DFT results

monoclinic ordered Mg0.5Cd0.5Se (space group Cm, monoclinic), (010) surface, 10.6 Å thick layer
functional: r²SCAN
valence band maximum below the vacuum level: 6.24 eV

hexagonal TbH3O3, (0001) surface, 8.8 Å thick layer
functional: r²SCAN
valence band maximum below the vacuum level: 2.45 eV

ZrTiSnS6, neutral tin antisite on the titanium site in a sheet, 36 atoms/cell
functional: LDA
valence band maximum below the vacuum level: 6.59 eV

tetragonal Mg3BN3 (space group P4/mmm, tetragonal), (110) surface, 8.7 Å thick layer
functional: PBEsol
valence band maximum below the vacuum level: 3.86 eV

monoclinic HfVSnS6 (space group Cm, monoclinic), sheet, 1-layer
functional: rVV10
valence band maximum below the vacuum level: 6.19 eV

orthorhombic RhGeTe (space group Pbca, orthorhombic), (100) surface, 9.5 Å thick layer
functional: r²SCAN
valence band maximum below the vacuum level: 4.97 eV

MgCdHgS3, (010) film, ~8 Å thick ({100} of the parent tetragonal lattice), outermost S replaced by Te
functional: HISS
valence band maximum below the vacuum level: 5.48 eV

rhombohedral In5NP2Sb2 (space group R3m, rhombohedral), (11-20) surface, 4.2 Å thick layer
functional: r²SCAN
valence band maximum below the vacuum level: 5.43 eV

cubic KNa2Sb (space group Fm-3m, cubic), (110) surface, 10.9 Å thick layer
functional: r²SCAN
valence band maximum below the vacuum level: 3.22 eV

cubic IrBiTe (space group P2_13, cubic), (001) surface, 16.3 Å thick layer
functional: LDA
valence band maximum below the vacuum level: 4.89 eV

wolframite-type MgMoO4 (space group P2/c), (001) surface, 4.9 Å film
functional: r²SCAN
valence band maximum below the vacuum level: 8.05 eV

ScAgSnS3 (space group Cmcm), (010) surface, 13.7 Å film
functional: HISS
valence band maximum below the vacuum level: 5.74 eV

monoclinic RbSnCl3 (space group P2_1/m, monoclinic), (100) surface, 11.0 Å thick layer
functional: PBEsol+D3
valence band maximum below the vacuum level: 5.81 eV

ZrS2 (space group R-3m), sheet, 2 layers
functional: HSE06+D3
valence band maximum below the vacuum level: 7.07 eV
lab value: ZrS2 (P-3m1): ionisation energy 6.9 eV (single crystal, (001) face, photoemission threshold)

orthorhombic BaCdS2 (space group Pnma, orthorhombic), (001) surface, 20.7 Å thick layer
functional: PBEsol
valence band maximum below the vacuum level: 5.85 eV

trigonal GeTe (space group P3m1, trigonal), sheet, N = 2 layers
functional: r²SCAN
remark: doubtful
valence band maximum below the vacuum level: 5.06 eV

SiC, silicon-site phosphorus in a sheet, with 6.25% phosphorus
functional: LDA
valence band maximum below the vacuum level: 3.36 eV

CaBi2O4 (space group C2/m), (001) surface, 18.3 Å film
functional: WC
valence band maximum below the vacuum level: 5.51 eV

MgBe2Zn2S5 (space group R3m), (11-20) surface, 5.5 Å film
functional: r2SCAN+D3(BJ)
valence band maximum below the vacuum level: 6.41 eV

orthorhombic ordered Ge0.75Si0.25 (space group Pmm2, orthorhombic), (010) surface, film thickness: 13.0 Å, termination: H
functional: r²SCAN
valence band maximum below the vacuum level: 4.37 eV

monoclinic Pb2HgS3 (space group C2/m, monoclinic), (001) surface, 12.0 Å thick layer
functional: LAK
valence band maximum below the vacuum level: 4.65 eV

tetragonal SrAl2Te4 (space group I422, tetragonal), (100) surface, 12.3 Å thick layer
functional: r²SCAN
valence band maximum below the vacuum level: 5.81 eV

tetragonal ordered CdSn0.5Ge0.5P2 (space group I-4, tetragonal), (100) surface, 8.7 Å thick layer
functional: r²SCAN
valence band maximum below the vacuum level: 5.13 eV

YSI (space group Pmmn), sheet, 2 layers
functional: r2SCAN+D3(BJ)-ATM+SOC
valence band maximum below the vacuum level: 6.74 eV

monoclinic LuVO4 (space group P2/c, monoclinic), (001) surface, 10.1 Å thick layer
functional: PBEsol
valence band maximum below the vacuum level: 7.28 eV

monoclinic AgCdInSe3 (space group Cm, monoclinic), (010) surface, 4.3 Å thick layer
functional: vdW-DF3-opt2
valence band maximum below the vacuum level: 5.61 eV

orthorhombic Cu2GeSeTe2 (space group Imm2, orthorhombic), (100) surface, 4.2 Å thick layer
functional: r²SCAN
valence band maximum below the vacuum level: 4.80 eV

rhombohedral GeSe (space group R-3m, rhombohedral), sheet, N = 4 layers
functional: LDA
valence band maximum below the vacuum level: 4.37 eV
lab value: GeSe (orthorhombic layered, Pnma): ionisation energy 5.48 eV (XPS)

rhombohedral Rb4BeP2 (space group R-3m, rhombohedral), (11-20) surface, 11.5 Å thick layer
functional: HSE06
valence band maximum below the vacuum level: 2.63 eV

TiSnS3Se (space group Pm), sheet, 1 layer
functional: rev-vdW-DF2
remark: doubtful
valence band maximum below the vacuum level: 6.36 eV

In2HfO5 (space group Cmcm), (001) surface, 10.7 Å film
functional: HISS+SOC
valence band maximum below the vacuum level: 7.46 eV

RbH2OF (space group Pnma), (010) surface, 4.1 Å film
functional: PBEsol
remark: doubtful: the cells may differ in a second way, such as a distortion that only some of them made, so their differences needn't come from the stated change
valence band maximum below the vacuum level: 6.06 eV